formula; space group; case; experiment; method; remark; result
SrY3In2; Pmc21; (110) surface, 9.3 Å film; -; HSE06 hybrid DFT; -; electronic density of states near the Fermi level (within about 0.2 eV) 0.622 states/eV per atom
TlCsTeSe2; #12; (010) surface plane, 10.7 Å film; -; vdW-DF3-opt2; -; calculated VBM–CBM gap 0.85 eV
LiFeAl2O6 (lithium iron aluminum oxide); #12; (010) surface plane, 4.2 Å film; -; DFT (PBEsol); not the ground state; ionization energy 6.04 eV
InGa2AlO6; C2/c; (010) surface, 9.0 Å film; -; HSE06 hybrid DFT; -; "average nearest-neighbour interatomic distance 1.851 Å; film thickness (nucleus to nucleus) 8.737 Å; minimum distance between any two atoms 1.764 Å"
Pt3Cu4; C2/m; (100) surface, 5.2 Å film; -; r2SCAN meta-GGA; -; electronic density of states near the Fermi level (within about 0.2 eV) 0.681 states/eV per atom
delafossite ScCuO2; R-3m; (11-20) surface, 8.0 Å film; -; vdW-DF3-opt2; -; ionization energy 4.60 eV
manganese mononitride (MnN); #139; -; a = 2.994, c = 4.175 Å (synchrotron powder X-ray diffraction); DFT (PBEsol); -; "lattice constant a 2.903 Å; c-axis lattice parameter 4.040 Å"
FePd2Zn intermetallic; -; (110) surface slab, about 8 Å thick, with In for the outermost Zn; -; DFT (PBEsol); -; WF 4.55 eV
RbK2PtO4 (rubidium potassium platinum oxide); #119; -; -; r2SCAN meta-GGA; -; electronic density of states near the Fermi level (within about 0.2 eV) 1.472 states/eV per atom
Ti8FeCoRh2 intermetallic; #139; -; -; SevenNet-0 (machine-learned potential); -; "transverse wave speed cT in a polycrystalline solid 2.321 km s⁻¹; elastic-constant Debye temperature TD 317.2 K"
Mg2ZrTiN4; P2/m; C substituting for N (next to 3 Mg, 1 Ti and 2 Zr), 1 in 16; -; HSE06 hybrid DFT; -; substitution energy 4.34 eV
FeZn2 intermetallic; #139; (110) surface plane, 3.6 Å film; -; r2SCAN meta-GGA; -; net spin moment 0.89 μ_B/atom